DFT results

LDA run on BaMnO₃ (P6₃mc) finished: mean atomic volume = 12.6 A^3/atom [experimental value: BaMnO3 (P63/mmc): volume = 13.54 Å³/atom (diffraction)]